Zr3FeC (Cmcm)
functional: DFT-r2SCAN
atomic volume: 17.2 Å³ per atom

Hf₃Pd₂Pt (P2₁/m)
functional: DFT-r2SCAN
atomic volume: 18.5 Å³ per atom

Sc4Ni3C5 (C2/m)
functional: DFT-r2SCAN
atomic volume: 12.5 Å³ per atom

zinc sulphide (R3m)
functional: DFT-r2SCAN
atomic volume: 19.6 Å³ per atom
measured: volume = 19.78 Å³/atom (48-layer polytype, diffraction)

FeMoCl₆ (P3̄1c)
functional: r²SCAN+U+rVV10
atomic volume: 23.8 Å³ per atom

PdPt₂Ga₂ (C2/m)
functional: DFT-r2SCAN
atomic volume: 15.9 Å³ per atom

LaMgPdCu (R3m)
functional: DFT-r2SCAN
atomic volume: 21.5 Å³ per atom

strontium diazenide (P4₂/mnm)
functional: DFT-r2SCAN
atomic volume: 16.7 Å³ per atom

Na₃MoO₄F (Pnma)
functional: DFT-r2SCAN
atomic volume: 14.8 Å³ per atom

HfMn₃Pd₁₂ (P4/mmm)
functional: DFT-r2SCAN
atomic volume: 15.1 Å³ per atom

Ba₆P₂Br₃Cl (C2/m)
functional: r²SCAN+rVV10
atomic volume: 35.1 Å³ per atom

AgTe₂F₁₁ (Ima2)
functional: DFT-r2SCAN
atomic volume: 17.0 Å³ per atom